Formula	Space group	Theory	Remark	Calculated band gap [eV]	experimental value
In4MnCuSe8	No. 160	DFT-HSE06	-	0.00	-
SrCo3O6	C2/m	r2SCAN+U	-	1.65	-
MnTlAsI6	No. 149	DFT-HSE06	-	2.36	-
Zn6RhMgSr2	No. 166	DFT-r2SCAN	-	0.00	-
TiCr2NiO6	No. 146	DFT-HSE06	-	3.84	-
UY3Tl4S8	No. 166	DFT-HSE06	-	1.06	-
ordered Sc2Te2.5S0.5	No. 12	DFT-HSE06	-	0.00	-
RhCuBa2O6	No. 12	DFT-HSE06	-	0.25	-
Ca2OTe	No. 129	DFT-HSE06	-	2.77	-
Mo3Ta3B4	No. 38	DFT-r2SCAN	-	0.00	-
Sn3Ru4Hf	No. 139	DFT-r2SCAN	-	0.00	-
CdCl2-type nickel chloride	-	DFT-HSE06	-	4.24	band gap 4.7 eV (single crystal, 100 K, photoconductivity)
C20H15FN2O2	P-1	DFT-HSE06	-	3.65	-
Pd3AgAu3	P63/m	DFT-r2SCAN	-	0.00	-
mercury (Hg)	No. 166	DFT-HSE06	-	0.00	band gap 0 eV (solid, a metal, no gap)
NdCeNa2Se4	No. 10	r2SCAN+rVV10	4f levels left out	0.75	-